DFT results

Within AM05, half-Heusler TiIrSb (F$\bar{4}$3m) is found to have a lowest zone-center optical phonon frequency (negative if imaginary) of 195.0 1/cm, a mean high-frequency relative permittivity of 17.84, a n$_∞$ (orientational average) of 4.224 and an optical anisotropy Δn (n$_e$ − n$_o$) of 0.000.
PtSeTe (P$\bar{3}$m1) was studied in optB88-vdW, where its lowest zone-center optical phonon frequency (negative if imaginary) equals 36.02 1/cm.
galena (PbS) (Fm-3m) (-1% biaxial strain in the (111) plane) was studied in r2SCAN0, where its calculated E$_g$ equals 1.5 eV. Experiment gives unstrained PbS (NaCl type, Fm-3m) a band gap of 0.42 eV.
Within DFT-r2SCAN, WMo$_2$Cr (P4/mmm) is found to have a lattice parameter along the a axis of 3.092 Å, a lattice parameter c of 6.173 Å, a mass per unit volume of 12.03 g cm⁻³ and a ⟨d$_{NN}$⟩ of 2.659 Å.
Within DFT-r2SCAN, Fe$_3$Ga (Immm) (ε = +2% along [010], all other strain components zero) (remark: without LO-TO splitting) is found to have a highest phonon wavenumber at q = 0 (without LO–TO splitting) of 287 1/cm.
Within MACE-MPA-0 (machine-learned potential), Mg$_2$Cd$_5$S$_7$ (R3m) is found to have an enthalpy of formation of -0.9 eV atom⁻¹.
Within DFT-PBEsol, WNb$_2$Al (P4/mmm) is found to have a direction-averaged resistivity scaling figure of merit (ρ$_{0λ}$) of 12.24 10⁻¹⁶ Ω m², an in-plane ρ$_0$ × λ (⊥ c) of 11.12 10⁻¹⁶ Ω m², a c-axis resistivity–mean free path product of 15.32 10⁻¹⁶ Ω m², a VRH Poisson's ratio of 0.325, a polycrystalline P-wave velocity of 5.423 km s⁻¹ and a transverse elastic wave velocity in the polycrystal of 2.762 km s⁻¹.
Within DFT-HSE06, hexagonal YSi$_2$ (ε_[1$\bar{1}$00] = +3.6%, uniaxial) (remark: doubtful) is found to have a total energy per atom referenced to zero strain of -13.98 meV/atom.
L12 PtNi$_3$ (Pm$\bar{3}$m) (biaxially strained by +2% in the (110) plane) was studied in SCAN, where its calculated E$_g$ equals 0.0 eV.
Within DFT-HSE06, Zn$_3$Al$_3$Sb$_2$AsSe$_3$ (Cm) is found to have a mixing enthalpy with respect to R3m ZnAlAsSe and R3m ZnAlSbSe of 1.423 meV/atom.
Cs$_3$NaTe (Pm$\bar{3}$m) was studied in mBJ, where its m$_e$* equals 0.35 m_e.
TiAg (Pmma) (biaxially strained by +1.2% in the (010) plane) was studied in DFT-r2SCAN, where its average volume per atom equals 17 Å3/atom. As measured, unstrained TiAg (P4/mmm) has a volume of 17.17 Å³/atom (diffraction).